Calculated properties

At the HSEsol level, VNbAs2Cl2 (space group P2/m) shows a net magnetic moment μ of 0.00 Bohr magnetons per atom.
At the DFT-PBEsol level, EuCo<sub>2</sub>Al<sub>9</sub> (space group P6/mmm) (at 15 GPa) shows a net magnetic moment μ of 0.58 Bohr magnetons per atom.
In the lab, unstrained MnFeB2 (alloy, Pnma) shows a saturation moment per atom of 0.6816 μB (magnetometry). According to DFT-PBE, MnFeB<sub>2</sub> (space group P2<sub>1</sub>/m) (+1% biaxial strain in the (001) plane) has a net magnetic moment μ of 0.76 Bohr magnetons per atom.
According to PBE+U, FeNiTi<sub>2</sub>O<sub>6</sub> (space group R3) has a net magnetic moment μ of 0.00 Bohr magnetons per atom.
At the LDA (VWN) level, NdOI (space group P4/nmm) (at 8 GPa) shows a net magnetic moment μ of 1.00 Bohr magnetons per atom.
At the DFT-PBEsol level, MnS (space group Cmc21) (+3% shear strain between [100] and [010]) shows a net magnetic moment μ of 0.00 Bohr magnetons per atom.
At the DFT-PBEsol level, MnFeNi<sub>6</sub> (space group P4/mmm) (on the lattice of MnFePd6) shows a net magnetic moment μ of 1.33 Bohr magnetons per atom.
At the DFT-PBEsol level, Fe<sub>5</sub>PtNi<sub>4</sub> (space group P4/mmm) (+1.8% shear strain between [100] and [001]) shows a net magnetic moment μ of 1.61 Bohr magnetons per atom.
According to DFT-r2SCAN, BaFe2F8 (space group I422) has a net magnetic moment μ of 0.00 Bohr magnetons per atom.
At the DFT-r2SCAN level, IrCo<sub>2</sub> (space group P-3m1) (+2.4% uniaxial strain along [0001], other dimensions held) (remark: not the ground state) shows a net magnetic moment μ of 1.46 Bohr magnetons per atom.
According to DFT-PBEsol, PbSrRu<sub>2</sub>O<sub>6</sub> (space group Fm-3m) (at 6 GPa) (remark: doubtful: the k-mesh, or the interpolation on it, may be too coarse) has a net magnetic moment μ of 0.32 Bohr magnetons per atom.
According to DFT-PBE, Sr3Co2Ga6 (space group Immm) has a net magnetic moment μ of 0.00 Bohr magnetons per atom.
At the DFT-PBE level, Fe4Co3Ni (space group Im-3m) (+1% uniaxial strain along [111]) shows a net magnetic moment μ of 2.11 Bohr magnetons per atom.
As measured, unstrained Ni3Pt (Cu3Au type (L1_2), ordered, Pm-3m) has a saturation moment per atom of 0.38 μB (annealed, ordered; extrapolated to 0 K). At the SCAN level, Ni<sub>3</sub>Pt (space group Pm-3m) (on the lattice of Ni3Fe) shows a net magnetic moment μ of 0.65 Bohr magnetons per atom.
At the DFT-r2SCAN level, K<sub>6</sub>Cr<sub>2</sub>O<sub>7</sub> (space group P2<sub>1</sub>/c) shows a net magnetic moment μ of 0.00 Bohr magnetons per atom.
When Fe3Ge (Pm-3m) is measured, the saturation moment per atom is 1.65 μB (cubic L1_2 (ε1), 0 K). According to DFT-r2SCAN, Fe3Ge (space group Pm-3m) has a net magnetic moment μ of 1.89 Bohr magnetons per atom.
According to DFT-HSE06, Bi2FeAlO6 (space group P4/mmm) (at 8 GPa) (remark: doubtful) has a net magnetic moment μ of 0.10 Bohr magnetons per atom.
According to DFT-PBEsol, Ba<sub>3</sub>Fe<sub>2</sub>O<sub>5</sub>S (space group P4/mmm) has a net magnetic moment μ of 0.70 Bohr magnetons per atom.
As measured, Li2MgMn3O8 (P4332) has a net moment of 0.643 μB/atom (roughly, at 1.8 K, by magnetisation measurements, on a polycrystal). According to DFT-PBE, Li2MgMn3O8 (space group R-3m) (-2.4% biaxial strain in the (0001) plane, other dimensions held) has a net magnetic moment μ of 0.64 Bohr magnetons per atom.
According to PBE+U, Eu<sub>2</sub>ZnGe<sub>2</sub>O<sub>7</sub> (space group P-42<sub>1</sub>m) has a net magnetic moment μ of 1.17 Bohr magnetons per atom.
At the DFT-r2SCAN level, AuCrSiO<sub>4</sub> (space group Pnma) shows a net magnetic moment μ of 0.43 Bohr magnetons per atom.
At the PBE+U level, Cu3V2CoO6 (space group C2) shows a net magnetic moment μ of 0.50 Bohr magnetons per atom.
According to DFT (LDA), a free-standing 2D crystal of iron(II) bromide (on the lattice of FeCl2) has a net magnetic moment μ of 1.33 Bohr magnetons per atom.
According to DFT-PBEsol, NiRu (space group R-3m) (on the lattice of NiCu) (remark: doubtful) has a net magnetic moment μ of 0.00 Bohr magnetons per atom.
At the vdW-DF-cx level, MoVS4 (space group P-6m2) shows a net magnetic moment μ of 0.12 Bohr magnetons per atom.
At the DFT-PBEsol level, V<sub>3</sub>Mn<sub>3</sub>Ga<sub>2</sub>N<sub>2</sub> (space group P-4m2) shows a net magnetic moment μ of 0.38 Bohr magnetons per atom.
At the PBE+U level, KMnSi<sub>2</sub>O<sub>6</sub> (space group C2/c) shows a net magnetic moment μ of 0.40 Bohr magnetons per atom.
According to DFT-PBEsol, MnFe5Ni6 (space group P4/mmm) (-3% biaxial strain in the (001) plane, other dimensions held) has a net magnetic moment μ of 1.31 Bohr magnetons per atom.
According to vdW-DF2, RuFe (space group Cmmm) has a net magnetic moment μ of 1.53 Bohr magnetons per atom.
At the RPBE level, CoAu2Cu (space group C2/m) (-1% biaxial strain in the (100) plane) shows a net magnetic moment μ of 0.46 Bohr magnetons per atom.
According to DFT-PBE, AlO6Sb2Ti (space group Pmm2, no. 25) has a net magnetic moment μ of 0.06 Bohr magnetons per atom.
According to DFT-PBE, CoCrSi2 (space group P21) has a net magnetic moment μ of 0.15 Bohr magnetons per atom.